Computed values

HSE06+D3(BJ)-ATM gives Mg4As2Se in P-6m2 a calculated band gap of 1.3 eV.
r²SCAN gives zinc-blende InSb in F-43m (remark: without LO-TO splitting) a top optical phonon of 174 cm⁻¹. Measurements on InSb (F-43m) find a highest zone-centre phonon of 179.6 cm⁻¹ (zincblende, 300 K, polarized micro-Raman).
GGA-PBEsol predicts that YInB2N4 in Pmmm has a calculated band gap of 0.0 eV.
PBE+U predicts that Gd2Zn6Ge3 in P-62m has a lattice constant a of 7.624 Å and a lattice constant c of 4.059 Å. As measured, it has a = 7.594, c = 4.029 Å (X-ray powder diffraction).
GGA-PBEsol predicts that cubic Li3Bi in Fm-3m has a bulk modulus of 30 GPa.
DFT-LDA gives copper(II) oxide in P42/mmc (+1.5% (001) biaxial strain) a strain normal to the (001) plane of -1.163 %.
GW (G₀W₀@PBE) predicts that zinc telluride in P6222 has a calculated band gap of 0.9 eV. Measurements on ZnTe (cubic, F-43m) find a band gap of 2.25 eV (300 K).
HSE predicts that CuTaS3 in Pnma (+1.5% biaxial strain parallel to (001), zero out-of-plane strain) has a calculated band gap of 1.1 eV. In experiments on unstrained CuTaS3 (Pnma), the band gap is 1.24 eV (photoluminescence).